First-principles data

DFT (PBEsol) run on Ba2Ag5LaSe5S (space group Cm) finished: calculated smallest direct gap = 1.202 eV
DFT-LDA run on cubic BAs (space group F-43m), uniaxially strained by +1.5% along [001] finished: calculated smallest direct gap = 3.196 eV [observed: unstrained BAs (zinc blende, F-43m): smallest direct gap 4.12 eV (300 K, spectroscopic ellipsometry)]